PBE run on cubic AlAuHf (F-43m) finished: formation energy = -0.52 eV/atom
a test of r2SCAN's magnetic order (no splitting calculated) run on orthorhombic FeCsS2 (Immm) finished: mean altermagnetic splitting in HSE06 = 0.000 eV
r2SCAN run on orthorhombic AgSe2 (Pnnm) finished: density = 6.25 g/cm³, energy above competing phases = -22 meV/atom, cohesive energy = 2.73 eV/atom, states at Fermi level = 0.44 per eV per atom
r2SCAN+rVV10 run on orthorhombic Be2OF2 (Cmc21) finished: formation energy = -3.28 eV/atom
r2SCAN+U+rVV10 run on tetragonal potassium hexachloromolybdate(IV) (K2MoCl6) (P4/mnc) finished: volume = 25.9 Å³/atom [experiment: K2MoCl6 (Fm-3m): volume 26.55 Å³/atom (diffraction)]
PBE run on cubic PdCs2F6 (Fm-3m) finished: volume = 22.0 Å³/atom [experiment: volume 20.25 Å³/atom (diffraction)]
r2SCAN run on orthorhombic AlCsGeSi4 (Ama2) finished: formation energy = -0.02 eV/atom
r2SCAN+U run on triclinic Mn2CuNaF8 (P-1) finished: largest atomic moment = 4.16 μB, magnetisation = 0.62 T, lead of parallel spins over the best other order = -29 meV per magnetic atom
r2SCAN run on LiInGeO4 (Pnma) finished: magnetic moment = 0.00 μB/atom
PBE+U run on Fe2O3 (C2/m) finished: largest atomic moment = 3.80 μB, magnetisation = 0.00 T, lead of parallel spins over the best other order = -310 meV per magnetic atom [experiment: Fe2O3 (maghemite (γ)): saturation magnetisation 0.528 T; Fe2O3 (α, corundum, R-3c): ordered moment 5 μB (for Fe, approximate, neutron diffraction)]
r2SCAN+U run on rutile-type nickel difluoride finished: bulk modulus = 124 GPa [experiment: bulk modulus 119.75 GPa (298 K, isothermal)]
HSE06 run on cubic ZnTlF3 (Pm-3m) finished: volume = 14.4 Å³/atom
r2SCAN+rVV10 run on orthorhombic Cu3Tl4K2Cl10 (Pmm2) finished: density = 5.10 g/cm³, energy above competing phases = 27 meV/atom, cohesive energy = 3.17 eV/atom, states at Fermi level = 0.24 per eV per atom
PBE run on monoclinic Mn3NaCs2F12 (C2/m) finished: density = 3.44 g/cm³, energy above competing phases = 56 meV/atom, cohesive energy = 4.14 eV/atom
r2SCAN+rVV10 run on orthorhombic barium zirconium selenide (BaZrSe3) (Pnma) finished: density = 5.50 g/cm³, energy above competing phases = 27 meV/atom, cohesive energy = 5.20 eV/atom
PBE run on rhombohedral Mn3GeO6 (R3) finished: largest atomic moment = 3.87 μB, magnetisation = 0.00 T, lead of parallel spins over the best other order = -122 meV per magnetic atom
r2SCAN+rVV10 run on MgMnCrSe3 (Cm) finished: formation energy = -0.98 eV/atom
r2SCAN+rVV10 run on trigonal ZrInSe3 (P-3m1) finished: magnetic moment = 0.00 μB/atom
r2SCAN run on monoclinic Ti3ScN5 (Cm) finished: calculated least direct gap = 1.85 eV
HSE06 run on Li3LuO3 (P-31m) finished: calculated band gap = 6.31 eV
r2SCAN+rVV10 run on triclinic CmWO3N (P1) finished: volume = 13.2 Å³/atom
r2SCAN+rVV10 run on hexagonal SnHgBa (P63mc) finished: calculated band gap = 0.00 eV
diffusion Monte Carlo on cohesion (with LDA's fixed nodes, against r2SCAN) run on rhombohedral CsSbBr6 (R-3) finished: correction by diffusion Monte Carlo to the cohesive energy = 0.11 eV per atom
r2SCAN run on La2GaSn2 (Pbam) finished: volume = 28.8 Å³/atom